First-principles data

When a sheet of rhombohedral BN (1 ML) is calculated with r2SCAN+rVV10, the theoretical band gap is 5.18 eV. Measurements on BN (R3m) find an optical gap of 6.15 eV (film, 1 layer, 4 K, deep-UV reflectance contrast).

We ran GGA-PBE on ZrTaC2 (space group P4/mmm, #123) and found that its theoretical band gap is 0.00 eV.